{"compound": "niobium(IV) selenide", "space_group": "P63/mmc", "method": "r2SCAN+D3(BJ)", "a [angstrom]": 3.470, "unit-cell parameter c [angstrom]": 25.02, "crystallographic density Dx [g/cm3]": 6.388, "⟨dNN⟩ [angstrom]": 2.597, "measured": "a = 3.44, c = 25.24 Å (4H, phase reported at Nb excess x 0.05-0.17); NbSe2 (4H): density = 6.46 g/cm³"}
{"compound": "C16H8F2N2O2", "space_group": "P21/c", "method": "rVV10", "a [angstrom]": 8.071, "unit-cell edge length b [angstrom]": 6.113, "unit-cell parameter c [angstrom]": 12.14, "crystallographic density Dx [g/cm3]": 1.692, "⟨dNN⟩ [angstrom]": 1.200, "β (conventional cell) [°]": 102.2, "measured": "a = 8.273, b = 6.06, c = 12.25 Å (single crystal, 100 K, single-crystal X-ray diffraction, on the paper's own axes)"}
{"compound": "LuPt5", "space_group": "P6/mmm", "method": "r2SCAN", "a [angstrom]": 5.274, "unit-cell parameter c [angstrom]": 4.450, "crystallographic density Dx [g/cm3]": 17.82, "⟨dNN⟩ [angstrom]": 2.725}
{"compound": "Al4AgIrSc2", "space_group": "Amm2", "system": "-1% (010) biaxial strain", "method": "r2SCAN", "a [angstrom]": 6.736, "unit-cell edge length b [angstrom]": 4.230, "unit-cell parameter c [angstrom]": 9.723, "crystallographic density Dx [g/cm3]": 5.969, "⟨dNN⟩ [angstrom]": 2.590, "shortest Sc nearest-neighbour distance [angstrom]": 2.722}